crystal & space group & functional & single-crystal elastic constant C33 [GPa] & single-crystal elastic constant C44 [GPa] & single-crystal elastic constant C66 [GPa] & experiment \\
\hline
Cu3SbSe4 & I-42m & SCAN & 84.8 & 31.9 & 29.7 & - \\
paraelectric SbSI & - & MS2 & 13.2 & 14.8 & 9.1 & - \\
rock-salt CsF & Fm-3m & LDA & 66.9 & 7.1 & 7.1 & C44 7.58 GPa (rocksalt) \\
rhombohedral Bi2Te3 & - & PBE+D3 & 46.6 & 33.6 & 28.1 & C33 52 GPa (Brillouin scattering near the c axis), C44 25 GPa (Brillouin scattering near the c axis), C66 23.35 GPa (single crystal, 300 K, sound velocity) \\